| Formula | Symmetry | System | lab value | Theory | Remark | Result |
|---|---|---|---|---|---|---|
| HfTe2 | P-3m1 | sheet, 1 layer | - | DFT-r2SCAN | doubtful: it includes the strain energy of another functional's geometry | ΔE$_f$ -1.0 eV atom⁻¹ |
| Ag2Ti2SiGe | Pmn21 | (100) surface, 3.8 Å film | - | DFT-r2SCAN | - | work function φ 4.0 eV |
| trigonal Cu$_3$CdO$_4$ | No. 156 | neutral Cu monovacancy ($\mathrm{V_{Cu}}$) (site 3 of 3), 32-atom cell, from the pure elements | - | DFT-PBE | - | E$_{form}$ 1.6 eV |
| O3-type CrNaS$_2$ | - | - | a = 3.55, c = 19.5 Å (caswellsilverite) | DFT-PBEsol | - | a-axis lattice constant 3.539 Å; c lattice constant 19.25 Å |
| trigonal InSc$_2$Y$_3$N$_6$ | No. 156 | - | - | DFT-PBEsol | - | calculated width of the largest electronic gap close to E$_F$ 0.403 eV; calculated electronic gap between occupied and empty levels 0.403 eV |
| cubic MnSe (001) surface | No. 225 | 12.8 Å film | - | DFT-r2SCAN | - | density of electronic states g(E) within roughly 0.2 eV on either side of the Fermi level 0.390 states/eV per atom; near-E$_F$ spin polarization 14.45 %; max. atomic spin moment m$_s$ 4.335 μB |
| rhombohedral InBiSe$_3$ | No. 160 | atomically thin sheet, 1 layer | - | PBE0@PBE | doubtful | electron affinity (EA) 4.1 eV |
| orthorhombic CrB | No. 63 | - | volume = 8.55 Å³/atom (diffraction) | DFT-PBEsol | - | average volume per atom 8 Å³ per atom |
| Ga4PAs3 | R3m | (11-20) surface, 4.0 Å film | - | DFT-PBE | - | VBM depth below vacuum 5.3 eV |
| monoclinic Si$_6$C$_5$Ge | No. 8 | - | - | DFT-PBE | - | a-axis lattice constant 10.85 Å; length of lattice vector b 3.191 Å; c lattice constant 9.545 Å; lattice parameter β (conventional cell) 115.9 deg |
| W2CuAl5 | P4/mmm | neutral H interstitial, 32-atom cell | - | DFT-PBEsol | - | density of electronic states g(E) within roughly 0.4 eV on either side of the Fermi level 0.197 states/eV per atom |
| tetragonal Ga$_2$NAs | No. 115 | neutral N monovacancy ($\mathrm{V_{N}}$), 32-atom cell | - | DFT-PBE | - | average displacement of first-nearest-neighbor atoms away from the defect site 0.300 Å; largest displacement of a host atom 0.682 Å |
| H$_2$MnO$_2$ | - | atomically thin sheet | - | DFT-PBEsol | - | max. atomic spin moment m$_s$ 4.485 μB |
| hexagonal KO | No. 189 | - | - | PBE+D2 | - | calculated E$_g$ 2.1 eV |
| tetragonal Al$_2$GaScP$_4$ | No. 123 | neutral Ga antisite on the Sc site ($\mathrm{Ga_{Sc}}$), under +3% of biaxial strain in the (001) plane, 32-atom cell | - | vdW-DF-cx | - | density of electronic states g(E) within roughly 0.4 eV on either side of the Fermi level 0.313 states/eV per atom |
| orthorhombic ordered Hf$_{0.5}$Ti$_{1.5}$N | No. 38 | - | - | DFT-PBEsol | - | density of electronic states g(E) within roughly 0.4 eV on either side of the Fermi level 0.500 states/eV per atom |
| rhombohedral CdCaF$_4$ | No. 166 | Al replacing Ca ($\mathrm{Al_{Ca}}$), 1 in 4 | - | WC | doubtful: it includes the strain energy of another functional's geometry | ΔE$_{sub}$ 3.9 eV |
| diamond (C) | - | (111)-oriented surface, 12.3 Å film, hydrogen-capped | bulk C (diamond, Fd-3m): band gap = 5.47 eV | DFT-HSE06 | - | calculated E$_g$ 3.3 eV |
| rhombohedral ordered Mg$_{0.5}$Zn$_{0.5}$O (11$\bar{2}$0) surface | No. 166 | 7.6 Å film | - | DFT-PBE | - | electron affinity (EA) 4.2 eV |
| trigonal Ga$_4$N$_2$PAs | No. 156 | neutral Ga monovacancy ($\mathrm{V_{Ga}}$) (next to 3 As and 1 P), 32-atom cell | - | RPBE | - | density of electronic states g(E) within roughly 0.4 eV on either side of the Fermi level 0.136 states/eV per atom |
| L10 GaMn (110) surface | No. 123 | 15.3 Å film | - | DFT-r2SCAN | - | calculated E$_g$ 0.0 eV |
| K2ClBr | R-3m | (10-10) surface, 6.4 Å film | - | HSE06@PBE | - | calculated smallest valence-to-conduction band gap at the same k-point 4.678 eV |
| C14 Laves phase Fe$_2$Nb (10$\bar{1}$0) surface | No. 194 | 4.1 Å film | - | DFT (LDA) | - | work function φ 4.1 eV |
| tetragonal SnCs$_2$Br$_2$I$_4$ (101) surface | No. 139 | 20.5 Å film | - | HSE06@PBE | - | electron affinity (EA) 5.0 eV |
| α-Ti$_2$O$_3$ (0001) surface | - | 4.7 Å film | - | DFT (LDA) | doubtful: it includes the strain energy of another functional's geometry | surface energy γ 1.4 J/m² |
| Sb4Se3Te3 | C2/m | sheet, 2 layers | - | DFT-HSE06 | - | electron affinity (EA) 4.5 eV |
| trigonal WNbSe$_2$Te$_2$ | No. 156 | neutral Se antisite on the W site ($\mathrm{Se_{W}}$), 24-atom cell | - | rev-vdW-DF2 | - | density of electronic states g(E) within roughly 0.4 eV on either side of the Fermi level 0.627 states/eV per atom |
| tetragonal ordered AlSb$_{0.5}$As$_{0.5}$ | No. 115 | - | - | RPBE+D3 | - | Debye temperature Θ$_D$ from the average sound velocity 327.8 K |
| W2S3Se | P2/m | - | - | rev-vdW-DF2 | - | calculated E$_g$ 0.9 eV |
| rhombohedral GaS | No. 166 | atomically thin sheet, 2 layers | GaS (P63/mmc): ionisation energy = 6.5 eV (ultraviolet photoemission in ultrahigh vacuum) | PBEsol+D3(BJ) | - | VBM depth below vacuum 5.9 eV |
| monoclinic AlScYN$_3$ (100) surface | No. 12 | 14.4 Å film | - | PET-OMat-S (machine-learned potential) | - | surface energy γ 1.9 J/m² |
| hexagonal ordered GaTe$_{0.5}$Se$_{0.5}$ | No. 186 | - | - | rev-vdW-DF2 | - | average electron effective mass 0.09 m_e |